Rb2NaMnF6, (100) film, about 12 Å thick, with Br for the outermost F / HSE12 (remark: doubtful: this k-mesh is coarse for a metal) / workfunction: 5.34 eV
Sn2InSbTe5 (P21), Cd at the Sb position (Cd(Sb)), 1 out of 4 / r2SCAN+rVV10 / substitution energy: -0.09 eV
BaSr3Sb2O (I4mm), (100)-oriented surface, 5.0 Å thick film / HISS / calculated band gap: 1.22 eV
ordered Ta2.5Nb0.5Rh (P-4m2), W at the Nb position (W(Nb)), 1 out of 4 / AM05 / average DOS within approximately ±0.4 eV of the Fermi level: 0.746 states/eV per atom
CsRbKCdF5 (Imm2) / DFT (LDA) (remark: doubtful: it includes the strain energy of another functional's geometry) / energy of mixing ΔE_mix (reference states: CsK2CdF5 and CsRb2CdF5, both in space group Immm): 2.844 meV per atom
TiNbSi4 (F222), (110) surface, 8.3 Å film / DFT (r2SCAN) / workfunction: 4.23 eV
PdZn8 (I4/mmm), neutral H interstitial, 27-atom cell / GAM / average DOS within approximately ±0.4 eV of the Fermi level: 0.244 states/eV per atom
Ru2Ir3Co2 (C2/m) / DFT (r2SCAN) / magnetic moment: 0.58 μB per atom
In2GeS (I-42d), (110) surface, 4.2 Å film / sX-LDA / calculated band gap: 1.49 eV
Pd2InSb (P21/c) / SevenNet-l3i5 (machine-learned potential) / E_form: -0.48 eV atom⁻¹
NbIr2Cu, (100) slab, ~8 Å thick ({110} of the parent tetragonal lattice), outermost Cu replaced by Pd / hybrid DFT (HSE06) / workfunction: 4.71 eV
Fe-langasite Sr3Fe3Si2NbO14 / r2SCAN+rVV10 (remark: not the ground state) / highest spin moment of any atom: 3.884 Bohr magnetons; vs experimental value: ordered moment 3.87 μB (for Fe, 1.8 K, neutron powder diffraction)